compound, symmetry, system, method, remark, result, experimental value
SnAl₅Ag₁₂, "P6̄2m, No. 189", -, HISS, -, theoretical energy band gap 0.00 eV, -
bismuth nickelate (BiNiO₃), "Imma, No. 74", -, WC, -, net magnetic moment μ 0.10 μB/atom, -
TaHf₂TiSi₄, "Pmmm, No. 47", uniaxial strain ε = -0.75% along [100], optB88-vdW, -, theoretical energy band gap 0.00 eV, -
WUN₄, "P4/mmm, No. 123", (001)-plane biaxial strain: +1%, SevenNet-l3i5 (machine-learned potential), without LO-TO splitting, ω_max(Γ) 646 cm⁻¹, -
Ta3NbO10, Cm, at 8 GPa, GW (G₀W₀@PBEsol), doubtful: the cell's symmetry or starting geometry may have kept it from a lower structure, theoretical energy band gap 3.97 eV, -
Hf₂CS MAX phase, "P6₃/mmc, No. 194", "-3% biaxial strain in (0001), no Poisson relaxation", DFT (r2SCAN), -, electronic DOS in a window of about ±0.2 eV centered on the Fermi energy 0.157 states/eV per atom; strain-induced change in total energy 38.99 meV per atom; average in-plane stress (tensile positive) -15.07 GPa, -
HgTlSbBr₆, "P312, No. 149", -, DFT (r2SCAN), -, Debye temperature from elastic constants 91.03 K, -
GaSb, P42/mnm, -, SOGGA, -, volume 29.9 Å^3/atom, -
Ti₂ZrAl₄O₁₂, "R3̄, No. 148", uniaxial strain ε = -3% along [112̄0], rigid-ion Morse (force field), -, strain-induced change in total energy 8.742 meV per atom; uniaxial normal stress (compression negative) -9.551 GPa, -
ZnAu₆Sc, "P4/mmm, No. 123", using the TiAu₆Zn cell parameters, vdW-DF-C09, -, electronic DOS in a window of about ±0.2 eV centered on the Fermi energy 0.535 states/eV per atom, -
Sn₄HfSe₁₀, "P3̄m1, No. 164", (0001)-plane biaxial strain: -1%, r2SCAN+D3(BJ), -, lattice strain perpendicular to the (0001) planes 0.728 %, -
WV2Se4Te2, P3m1, spins ferromagnetic, rev-vdW-DF2, -, volume 22.5 Å^3/atom, -
C₄Cl₆Ge₂O₄Ru, "P2₁/c, No. 14", P = 2 GPa, rVV10, -, volume 19.2 Å^3/atom, C4Cl6Ge2O4Ru (P21/c) at ambient pressure: volume 22.58 Å³/atom (diffraction)
A15 V3Ge, Pm-3n, -, HSE12, -, volume 13.1 Å^3/atom, volume 13.65 Å³/atom (diffraction)
Al₃GaBAs₅, "R3m, No. 160", -, DFT (PBEsol), -, enthalpy of formation -0.19 eV per atom, -
Sc₂SbSe, "Pmmn, No. 59", -, OFR2, doubtful: it includes the strain energy of another functional's geometry, enthalpy of formation -1.38 eV per atom, -